First-principles data

## intermetallic Nb2Pd2Ga (I4/mmm)
DFT (r2SCAN) results
atomic volume: 15.8 Å³ per atom

## radium bismuth niobium oxide Ra2BiNbO6 (R-3)
DFT (r2SCAN) results
atomic volume: 16.3 Å³ per atom

## lanthanum iron silicide LaFe2Si2 (I4/mmm)
DFT (r2SCAN) results
atomic volume: 17.1 Å³ per atom

## sodium strontium beryllium hydride Na2SrBe2H8 (R-3m)
r2SCAN+rVV10 results
atomic volume: 10.2 Å³ per atom

## thallium bismuth tin oxide Tl2Bi2SnO6 (P-3)
r2SCAN+rVV10 results
atomic volume: 19.0 Å³ per atom

## intermetallic LaCuCd (P-62m)
DFT-PBEsol results
atomic volume: 22.3 Å³ per atom

## tantalum oxide Ta2O5 (I4/mmm)
DFT (r2SCAN) results
atomic volume: 14.2 Å³ per atom
measured: Ta2O5 (Pmmm): volume = 12.73 Å³/atom (diffraction)

## Li2HF (Pmc21)
DFT (r2SCAN) results
atomic volume: 10.0 Å³ per atom

## Hg3Ga2Te5Br2 (C2)
r2SCAN+rVV10 results
atomic volume: 33.7 Å³ per atom

## calcium oxide CaO (P63/mmc)
r2SCAN+rVV10 results
atomic volume: 13.7 Å³ per atom
measured: CaO (Fm-3m): volume = 13.97 Å³/atom (293 K, diffraction)

## tungsten rhenium antimonide WReSb (F-43m)
DFT (r2SCAN) results
atomic volume: 19.4 Å³ per atom

## intermetallic LiCaSn4 (P4/mmm)
DFT (r2SCAN) results
atomic volume: 24.8 Å³ per atom

## BaSrCaMoO6 (F-43m)
hybrid DFT (HSE06) results
atomic volume: 14.3 Å³ per atom

## NASICON-type NaTi2(AsO4)3
DFT (r2SCAN) results
atomic volume: 14.1 Å³ per atom

## strontium copper sulfide SrCu2S2 (I4/mmm)
DFT (r2SCAN) results
atomic volume: 17.8 Å³ per atom

## radium zinc phosphide RaZn2P2 (P-3m1)
DFT (r2SCAN) results
atomic volume: 23.0 Å³ per atom

## KOCN (Pbcm)
DFT (r2SCAN) results
atomic volume: 16.0 Å³ per atom

## MgVO2 (P4/mmm)
r2SCAN+U results
atomic volume: 9.8 Å³ per atom

## NaCuTe (P4/nmm)
r2SCAN+rVV10 results
atomic volume: 22.1 Å³ per atom
measured: volume = 22.73 Å³/atom (diffraction)

## cesium rubidium palladium telluride CsRbPd2Te4 (R-3m)
r2SCAN+rVV10 results
atomic volume: 31.4 Å³ per atom

## Cs3CoF6 (Fm-3m)
r2SCAN+U results
atomic volume: 20.9 Å³ per atom

## niobium silicide NbSi (Cmcm)
DFT (r2SCAN) results
atomic volume: 15.3 Å³ per atom

## Y4SiAs3 (Pm-3m)
DFT (r2SCAN) results
atomic volume: 24.8 Å³ per atom

## InAlSeS2 (Cmc21)
r2SCAN+rVV10 results
atomic volume: 23.3 Å³ per atom